## ordered LaCo₂Sb₀.₅As₁.₅ [Amm2]
DFT-r2SCAN results
magnetization M: 0.39 μB per atom

## MnFe2Co3 [P4/mmm], -1.2% biaxial strain in the (110) plane
DFT (LDA) results
magnetization M: 2.30 μB per atom

## NiSnO3 [R-3]
r²SCAN+rVV10 results
magnetization M: 0.40 μB per atom

## TiHfWO₆ [P312]
PBEsol+SOC results
magnetization M: 0.18 μB per atom

## FePtNi [I4mm]
DFT-HSE06 results
remark: doubtful: it relaxed to a cell whose proportions differ from the given one's by over 8%
magnetization M: 1.56 μB per atom

## TiHfZn4 [F-43m], on the lattice of TiNbZn4
DFT-HSE06 results
magnetization M: 0.44 μB per atom

## MoAlOCl4 [C2], on the lattice of MoTlOCl4
rVV10 results
magnetization M: 0.43 μB per atom

## manganese ditelluride (MnTe₂) [P6₃/mmc]
LDA (VWN) results
remark: not the ground state
magnetization M: 0.97 μB per atom

## InCo [Pm3̄m]
WC results
magnetization M: 0.19 μB per atom

## Au₃Fe [Pmmn]
DFT-PBEsol results
magnetization M: 0.81 μB per atom
measured: Au3Fe (alloy, Fm-3m): saturation moment per atom 0.725 μB

## D03 GaFe₃, under an applied pressure of 6 GPa
DFT-r2SCAN results
magnetization M: 1.88 μB per atom

## L12 TiCo3 [Pm-3m], +2.4% biaxial strain in the (110) plane
WC results
magnetization M: 0.68 μB per atom

## PdNiCo₄Y₆ [I4/mmm], uniaxially strained by +2.4% along [100]
DFT-HSE06 results
magnetization M: 0.21 μB per atom

## ZnMnS₂ [P4̄m2], cell parameters taken from MnZnSe₂
MGGAC results
magnetization M: 0.00 μB per atom

## AgNi₄ [R3̄m], cell parameters taken from Pd₄Ag
DFT-HSE06 results
magnetization M: 0.77 μB per atom

## FeMgO₄ [Pnc2], cell parameters taken from MgRuO₄
DFT-HSE06 results
remark: doubtful: it relaxed to a cell whose proportions differ from the given one's by over 8%
magnetization M: 0.33 μB per atom

## ordered GdCoSi₂.₅Ge₀.₅ [Amm2]
optB88-vdW+U results
magnetization M: 1.40 μB per atom

## TaCrSrBaO₆ [F4̄3m], under an applied pressure of 4 GPa
DFT-r2SCAN results
remark: not the ground state
magnetization M: 0.30 μB per atom

## Fe₃V [Pm3̄m], uniaxial [111] strain of +1%, laterally clamped
DFT-PBEsol results
remark: doubtful
magnetization M: 0.68 μB per atom

## ReNb₂ZrS₈ [P3m1], under biaxial strain of -0.8% in the (0001) plane
vdW-DF results
remark: doubtful: a missing or small moment may come from starting with too little spin, or none
magnetization M: 0.01 μB per atom

## Ru3Al [Fm-3m]
DFT-PBEsol results
magnetization M: 0.31 μB per atom

## Ni2AuCu [P4/mmm]
DFT-r2SCAN results
magnetization M: 0.29 μB per atom

## RhLu₂MgO₆ [R3̄]
PBEsol+U results
magnetization M: 0.08 μB per atom

## InZnAgMn [P4mm], uniaxial [110] strain of -2.25%, laterally clamped
AM05 results
magnetization M: 0.72 μB per atom

## Ti₂VHfS₈ [P3m1]
PBEsol+SOC results
magnetization M: 0.08 μB per atom

## AgFeBa₂O₆ [Fm3̄m]
DFT-r2SCAN results
remark: not the ground state
magnetization M: 0.33 μB per atom

## Pd₅Mn [Cmmm]
mBEEF results
magnetization M: 0.96 μB per atom

## Ba2ScRuO6 [Fm-3m]
rSCAN results
remark: not the ground state
magnetization M: 0.30 μB per atom

## Al₂Mn [P4/mmm]
r²SCAN+SOC results
magnetization M: 0.63 μB per atom

## Sc2VZnN [P4/mmm]
DFT-r2SCAN results
magnetization M: 0.34 μB per atom

## spinel nickel germanate, +2% biaxial strain in (001), no Poisson relaxation
DFT-r2SCAN results
magnetization M: 0.57 μB per atom

## GaCo₂Sc₃ [P4/mmm]
DFT (LDA) results
magnetization M: 0.00 μB per atom